Task: estimate the r2SCAN result for Rb2CdSiO4 (I-4).
Answer: volume 17 A^3/atom
When Rb2CdSiO4 (C2221) is measured, the volume is 16.46 Å³/atom (diffraction).

Q: What does r2SCAN give for cubic Ba4Cu3LiO6 (Im-3m, cubic)?
A: The volume is 18 A^3/atom.